Task: estimate the PET-MAD-S 1.6 (machine-learned potential) result for B3 aluminum phosphide (-3% biaxial strain parallel to (001)).
Answer: energy relative to the unstrained cell 15.58 meV/atom and mean in-plane stress, positive in tension -4.233 GPa

Q: What does GW (G0W0@LDA) give for zinc-blende aluminum antimonide (+2.25% [111] uniaxial strain)?
A: The theoretical band gap is 1.5 eV.
In the lab, unstrained AlSb (F-43m) shows a band gap of 1.63 eV (300 K).

Task: estimate the DFT-PBE result for CaCuO2 (P4/mmm).
Answer: density of states within about 0.2 eV of the Fermi level 0.174 states/eV per atom, mean Fermi velocity 6.727 10⁵ m/s, Drude plasma energy (mean over directions) 4.192 eV, Drude plasma energy (in the basal plane) 5.117 eV, Drude plasma energy (along c) 0.583 eV and resistivity times mean free path, ρλ (mean over directions) 18.93 10⁻¹⁶ Ω m²

Q: What does DFT (r2SCAN) give for trigonal Zr₄Al₂CN (P3̄m1)?
A: The density of states within about 0.2 eV of the Fermi level is 0.381 states/eV per atom, the shear modulus (Hill average) is 98.45 GPa, the Young's modulus (Hill average) is 238.8 GPa, the elastic constant C11 is 265.3 GPa, the elastic constant C12 is 62.06 GPa and the elastic constant C13 is 88.10 GPa.

Q: What does MS2 give for B2 ruthenium monosilicide?
A: The volume is 12 Å³ per atom.

Task: estimate the DFT-PBEsol result for rock-salt MgS (Fm-3m).
Answer: lattice constant a 5.178 Å, density 2.697 g/cm³ and mean distance to the nearest neighbour 2.589 Å
As measured, it has a = 5.19 Å (NaCl, 298 K) and a density of 2.68 g/cm³ (cubic, 298 K).

Task: estimate the optB88-vdW result for trigonal HfSiC₂ (P3m1).
Answer: formation energy -0.2 eV per atom

Task: estimate the DFT-PBE result for fcc gold.
Answer: volume 18 Å³ per atom
In experiments on it, the volume is 16.96 Å³/atom (diffraction).